Simulation summary

compound	space group	expt.	functional	volume [Å³/atom]
Be9B40	P1	-	r²SCAN	7
BaRhP	P213	-	r2SCAN+rVV10	23
RbLuO2	R-3m	volume = 15.98 Å³/atom (diffraction)	PBE	17
Ta3Nb3Au2	R32	-	r²SCAN	18
CdSO3	P21/c	-	r²SCAN	14
Li6NICl2	C2/m	-	HSE06	19
Lu2SnTe4	P63/mmc	-	r2SCAN+rVV10	33
V3F8	C2/m	-	r2SCANh	13
TlGaTe2	I4/mcm	volume = 30.48 Å³/atom (diffraction)	r2SCAN+rVV10	31
Rb2As2Te	P21	-	HSE06	38
PtSc2TcO6	Cmmm	-	r²SCAN	12
RbBaBO3	C2/m	-	r²SCAN	17
GeCl4	P21/c	volume = 29.76 Å³/atom (193 K, diffraction)	HSEsol	35
Mn3Be	Pm-3n	-	PBE	10
MnZrN	P4/nmm	-	r2SCAN+rVV10	13
LiY2CuTe4	Pmc21	-	r²SCAN	30
NH4PBr4	P-1	-	r2SCAN+D4	23
K2NbS3	C2/m	-	r²SCAN	27
Pr2CoTiO6	P21/c	-	r2SCAN+U	12
Hf2OsSi	Fm-3m	-	r²SCAN	17
Mg2Cd3Pb4	I4/mmm	-	r²SCAN	26
RbAlO2	Fd-3m	volume = 15.47 Å³/atom (diffraction)	r²SCAN	16
PNH3Cl3	Cm	-	r2SCAN+D4	17
Ba2MnSiO6	Pmc21	-	r2SCAN+U	15